When Sc₆GeSe₂S₃ (No. 12) is calculated with PBEsol, the elastic Debye temperature is 450.8 K. We ran HSE03 on intermetallic RuNiCu₂ (No. 160) and found that its mean Fermi velocity is 5.013 10⁵ m/s. We ran LDA on GeSb2SeTe3 (Pm) (remark: doubtful: it includes the strain energy of another functional's geometry) and found that its formation energy is -0.11 eV per atom. When intermetallic MnIr₅ (No. 65) is calculated with r2SCAN (remark: doubtful: it includes the strain energy of another functional's geometry), the formation energy is -0.14 eV per atom. When the (101) surface of Fe2Ir3Zn (P4/mmm) (5.2 Å film) is calculated with MACE-MPA-0 (machine-learned potential), the surface energy is 2.12 J/m². We ran r2SCAN on the (100) face of tantalum germanide Ta₃Ge₂ (No. 127) (3.4 Å thick film) and found that its mean distance to the nearest neighbour is 2.698 Å, its distance between the film's outermost nuclei is 2.336 Å and its shortest distance between two atoms is 2.665 Å. When the (110) face of barium palladium phosphide BaPdP (No. 109) (12.4 Å thick film) is calculated with SCAN+rVV10, the work function is 3.12 eV. We ran optB88-vdW on In incorporated on the Sn sublattice in intermetallic Ni₁₀Sn₃ (No. 176) (substituted fraction x = 1/6) and found that its density of states within about 0.4 eV of the Fermi level is 1.177 states/eV per atom. When CsRbNbCl₄Br₂ (No. 119) is calculated with vdW-DF-cx, the density of states within about 0.4 eV of the Fermi level is 0.767 states/eV per atom, the shear modulus (Hill average) is 10.85 GPa, the Young's modulus (Hill average) is 27.37 GPa, the energy of mixing from Rb2NbCl4Br2 and Cs2NbCl4Br2 in the I4/mmm structure is 1.802 meV/atom, the Poisson's ratio (Hill average) is 0.262 and the longitudinal speed of sound in a polycrystal is 2.928 km/s. When a (001) thin film of nickel platinum fluoride Ni₂PtF₈ (film thickness ~8 Å, plane indexed on the ordered lattice, Br replacing the outermost F atoms) is calculated with HSE06, the electron affinity is 4.44 eV. We ran SCAN+rVV10 on a neutral Se vacancy (site 2 of 3) in Pb₅SSe₃Te (No. 8) (vs. pure elements, 30 atoms/cell) (remark: doubtful: it includes the strain energy of another functional's geometry) and found that its formation energy is 2.31 eV. We ran MACE-MPA-0 (machine-learned potential) on a neutral S antisite on the Te site (site 5 of 7) in ordered WS₀.₂₅Te₁.₇₅ (No. 6) (vs. pure elements, 24 atoms/cell) (remark: doubtful: it includes the strain energy of another functional's geometry) and found that its formation energy is -0.85 eV. We ran r2SCAN+SOC on Pb incorporated on the Sn sublattice in ordered Ta₀.₅Nb₀.₅Sn₂ (No. 140) (substituted fraction x = 1/16) and found that its density of states within about 0.4 eV of the Fermi level is 0.525 states/eV per atom. We ran r2SCAN on phenacite-type Li₂WO₄ and found that its mean electronic relative permittivity is 2.697, its long-wavelength refractive index (mean over directions) is 1.642 and its birefringence (extraordinary less ordinary index) is 0.002. As measured, it has a refractive index of 1.658 (powder, at 589 nm, in the basal plane, grain immersion). When the (100) face of Li₂MnTeO₆ (No. 5) (4.7 Å thick film) is calculated with r2SCAN, the largest spin moment on one atom is 2.374 μB. When Co incorporated on the Ge sublattice in GeSe₂ (No. 122) (substituted fraction x = 1/10) is calculated with PBEsol, the net spin moment of the cell is 2.998 μB and the largest spin moment on one atom is 1.552 μB. When a neutral Br vacancy (next to 2 Mg) in cesium rubidium magnesium bromide CsRb₂MgBr₅ (No. 71) (supercell of 36 atoms) is calculated with optB88-vdW (remark: doubtful), the net spin moment of the cell is 0.000 μB and the largest spin moment on one atom is 0.000 μB. When HfSn₂S₂Se₄ (No. 8) is calculated with HSE03, the theoretical band gap is 0.73 eV. We ran PBEsol on the (100) face of La₂TaN₃O (No. 71) (7.9 Å thick film) and found that its surface energy is 1.16 J/m². We ran GW (G₀W₀@PBE) on a neutral Te-on-Se antisite in MgHgSeTe (Pmm2) (32-atom cell) and found that its theoretical widest gap near the Fermi level is 0.951 eV and its theoretical gap between filled and empty levels is 0.951 eV. When the titanium gallium nitride Ti₅Ga₂N₃ (No. 166) is calculated with PBEsol, the bulk modulus is 185 GPa. We ran vdW-DF3-opt1 on Pb2BaBN3 (P4/mmm) and found that its volume is 18.7 Å³ per atom. We ran HISS on CoPt2Ni (R-3m) and found that its theoretical band gap is 0.00 eV. When a neutral O vacancy (site 1 of 8) in ordered Mg₀.₆₂₅Zn₀.₃₇₅O (No. 156) (vs. pure elements, 48 atoms/cell) is calculated with MS2 (remark: doubtful: it includes the strain energy of another functional's geometry), the formation energy is 4.40 eV.